{"compound": "Mn2Ga2Si", "system": "(0001) slab, thickness t ≈ 10 Å (ordered-cell indices), Al substitution at the outermost Ga sites", "method": "HSEsol", "computed E_gap [eV]": 0.0}
{"compound": "HfIrCoAl", "space_group": "I-4m2, no. 119", "method": "vdW-DF2", "computed E_gap [eV]": 0.0}
{"compound": "BaGa3Al(1 0 0)", "space_group": "I4mm, no. 107", "system": "film 11.4 angstroms in thickness", "method": "N12", "computed E_gap [eV]": 0.0}
{"compound": "Sb2Se2S", "space_group": "Cm, no. 8", "lab value": "Sb2Se2S (alloy, Pnma): band gap = 1.25 eV (nanostructure, optical absorption)", "method": "evGW@r2SCAN", "computed E_gap [eV]": 0.7}
{"compound": "NbW4(1 0 0)", "space_group": "C2/m, no. 12", "system": "film 13.0 angstroms in thickness", "method": "r2SCAN+SOC", "computed E_gap [eV]": 0.0}
{"compound": "Sc3Si", "space_group": "Pnma, no. 62", "method": "MGGAC", "computed E_gap [eV]": 0.0}
{"compound": "4H-PbI2", "space_group": "P63mc", "lab value": "PbI2 (P63mc): band gap = 2.54 eV (nanostructure, 6 nm, 4 K, band-edge exciton photoluminescence peak wavelength)", "method": "HSE06@PBE", "computed E_gap [eV]": 2.9}
{"compound": "ScCuIn(11-20)", "space_group": "P6_3/mmc, no. 194", "system": "film 6.7 angstroms in thickness", "method": "HSE06", "computed E_gap [eV]": 0.0}
{"compound": "Mn2TiS4", "space_group": "Cm, no. 8", "method": "HSE06", "computed E_gap [eV]": 0.0}
{"compound": "Au5Ag4Ge", "space_group": "P4/mmm", "system": "(101) surface, 5.7 Å film", "method": "MS-B86bl", "computed E_gap [eV]": 0.0}
{"compound": "D024 ZrPd3", "space_group": "P6_3/mmc, no. 194", "method": "r2SCAN", "computed E_gap [eV]": 0.0}
{"compound": "GeO2(0 1 0)", "space_group": "Pna2_1, no. 33", "system": "film 10.8 angstroms in thickness", "lab value": "bulk GeO2 (rutile, P42/mnm): band gap = 4.68 eV (10 K, optical absorption)", "method": "HSE06", "computed E_gap [eV]": 4.1}